Computed values

Formula & Space group & System & Theory & Remark & Result & measured \\
\hline
In2GaAs3 & Imm2 & - & PET-OMAD-S (machine-learned potential) & - & volume per atom 26 Å³/atom & - \\
BaTe3 & Cmcm & - & mTASK & - & conduction-band effective mass 0.36 mₑ & - \\
Ni2CuSn & I4/mmm & +2% biaxial strain in the (001) plane, other dimensions held & r2SCAN & - & density of states within about 0.2 eV of the Fermi energy 0.585 states/eV per atom; average band velocity magnitude at EF 5.145 10⁵ m/s; strain energy per atom 10.73 meV/atom; average in-plane stress (σxx + σyy)/2 (tensile > 0) 6.134 GPa & - \\
InGa₃As₄ & #25 & (010) biaxial strain, ε = +0.5% & r2SCAN & - & lowest optical-branch frequency at the BZ center (negative for an imaginary mode) 59.02 cm⁻¹ & - \\
RbTl₂NbSe₄ & #121 & - & AM05 & - & volume per atom 33 Å³/atom & - \\
TiSeTe & #164 & - & BEEF-vdW & - & lowest optical-branch frequency at the BZ center (negative for an imaginary mode) 17.81 cm⁻¹ & - \\
TaGaSeCl₄ & #5 & - & r2SCAN+rVV10 & - & volumetric mass density 4.272 g cm⁻³; mean NN distance 2.415 angstrom; unit-cell edge length a 10.98 angstrom; b 5.671 angstrom; unit-cell edge length c 6.537 angstrom; β (conventional cell) 115.8 deg & - \\
Cs2NaFeCl6 double perovskite & Fm-3m & - & HSE06 & - & volume per atom 29 Å³/atom & volume 27.64 Å³/atom (300 K, diffraction) \\
Au₂PdIn & #119 & - & SevenNet-0 (machine-learned potential) & - & shear modulus (VRH average) 12.93 GPa; polycrystalline Young's modulus (Hill) 37.53 GPa; C11 143.2 GPa; C12 119.3 GPa; C13 120.9 GPa; C33 144.8 GPa & - \\
cubic magnesium silicide & - & -3.6% uniaxial deformation along [001] & PBEsol & without LO-TO splitting & highest phonon wavenumber at q = 0 (without LO–TO splitting) 294 cm⁻¹ & unstrained Mg2Si (Fm-3m): highest zone-centre phonon 266.9 cm⁻¹ (300 K, infrared-active TO mode) \\
SnSiC & #164 & -3% uniaxial deformation along [1-100] & HSE06 & doubtful & calculated direct band gap 0.429 eV & - \\
CuAsS & #31 & same cell size and shape as NiAsS & LDA & - & density of states within about 0.2 eV of the Fermi energy 0.370 states/eV per atom & - \\
Pd6CuAu2Zn3 & Cmmm & - & PBEsol & - & longitudinal sound speed in the polycrystalline material 4.421 km/s; transverse acoustic velocity vT in polycrystalline form 2.014 km/s; θD from elastic constants 278.5 K & - \\
Y3Ru2Cd & P4/mmm & - & r2SCAN & - & volume per atom 22 Å³/atom & - \\
SnSiO₄ & #17 & - & PBEsol & - & lowest optical-branch frequency at the BZ center (negative for an imaginary mode) -27.25 cm⁻¹; ⟨ε∞⟩ 2.692; zero-frequency electronic refractive index (directional average) 1.641 & - \\
potassium hexafluoroaurate & #148 & - & HSE06 & - & calculated E_gap 4.4 eV & - \\
BaPtCuGe₂ & #119 & - & PET-OMAD-S (machine-learned potential) & - & lowest optical-branch frequency at the BZ center (negative for an imaginary mode) -26.65 cm⁻¹ & - \\
SnWO₅ & #8 & - & AM05 & - & formation energy from the elements -1.7 eV atom⁻¹ & - \\
Hf₃Ti₂In & #65 & at 3 GPa & HSE06 & - & calculated E_gap 0.0 eV & - \\
HfScZnGa & #119 & same cell size and shape as HfTiZnGa & PBEsol & - & density of states within about 0.2 eV of the Fermi energy 0.721 states/eV per atom; average band velocity magnitude at EF 3.652 10⁵ m/s & - \\
HgPbTeSe & #25 & - & r2SCAN & - & volumetric mass density 6.755 g cm⁻³; mean NN distance 2.812 angstrom; mean interatomic distance between selenium and its 4 nearest neighbouring atoms 2.835 angstrom; mean interatomic distance between tellurium and its 4 nearest neighbouring atoms 2.997 angstrom & - \\
RbKNa2Se2 & P4mm & - & r2SCAN & - & volume per atom 30 Å³/atom & - \\
MgCd₂InPd₆Si₂ & #160 & - & r2SCAN & doubtful: the cell and its end members may not have kept one structure & E_mix (ref. MgCdPd₃Si and CdInPd₃Si, both R3m) 0.314 meV/atom & - \\
BaB2GeO6 & R-3 & +0.75% uniaxial strain along [0001] & r2SCAN & - & static dielectric constant κ 10 & - \\
Pb₄GeSe₂Te₃ & #160 & same cell size and shape as Pb₄SnSe₂Te₃ & PBEsol & - & mean NN distance 3.092 angstrom; Ge-site bond length averaged over the 6 nearest neighbours 3.027 angstrom & - \\
krypton & #194 & at 3 GPa & r2SCAN+D3(BJ) & without LO-TO splitting & highest phonon wavenumber at q = 0 (without LO–TO splitting) 107 cm⁻¹ & - \\
FrRbAg₂Te₂ & #164 & at 1.5 GPa & AM05 & - & volume per atom 34 Å³/atom & - \\
La₂TaNb₃Rh₄ & #21 & - & BLYP & - & density of states within about 0.2 eV of the Fermi energy 0.648 states/eV per atom & - \\
HfMoSn & I4/mmm & - & rev-vdW-DF2 & - & density of states within about 0.2 eV of the Fermi energy 0.762 states/eV per atom & - \\
BeSn2ZnTe4 & C2/m & - & r2SCAN & - & calculated E_gap 0.0 eV & - \\
Sr₂AuO₂Br & #166 & - & BLYP & - & volume per atom 25 Å³/atom & - \\
Ba₄Se₃Te & #47 & - & PBEsol & - & volume per atom 37 Å³/atom & - \\